Computed values

Formula & Space group & System & Theory & Remark & Theoretical band gap [eV] & lab value \\
\hline
Hf$_2$TaRu & #123 & - & HISS & - & 0.00 & - \\
L21 Co$_2$MnGa & - & - & HSE06 & - & 0.00 & band gap 0 eV (L2_1 full Heusler, metallic, no gap) \\
Sc3TaO7 & C2221 & - & HSE06 & - & 5.05 & - \\
Mg$_2$BeN$_2$ & #139 & - & PBE0-1/3 & - & 3.39 & - \\
Fr$_2$WOCl$_5$ & #107 & - & HSE06 & - & 0.00 & - \\
tellurium disulfide & #166 & - & HSE06+D3 & - & 0.84 & - \\
HfZr$_2$B$_2$ & #12 & - & PBEsol & doubtful: it relaxed to a cell whose proportions differ from the given one's by over 8% & 0.00 & - \\
CaGeP2O8 & C2/m & on the lattice of SrGeP2O8 & PBEsol & - & 3.96 & - \\
CV$_2$ & #164 & ε = +3% along [0001], all other strain components zero & SCAN & - & 0.00 & unstrained VC0.5 (alloy, orthorhombic, Pbcn): band gap 0 eV (a metal, no gap) \\
WNb$_3$C$_3$ & #160 & - & HSE12s & - & 0.00 & - \\
CdZn$_2$S$_3$ & #9 & - & r2SCAN & - & 2.19 & - \\
α-GeSe & Pnma & - & DD-r2SCANH & - & 1.42 & band gap 1.2 eV (optical) \\
Mg2Hg2Se3Te & P3m1 & - & GW (G0W0@HSE06) & - & 1.06 & - \\
LiBaAs & #129 & - & HSE03 & - & 0.67 & - \\
W$_2$NbCN$_2$ & #44 & - & rev-vdW-DF2 & - & 0.00 & - \\
InGaAl2P4 & Cm & - & DD-r2SCANH & - & 2.43 & - \\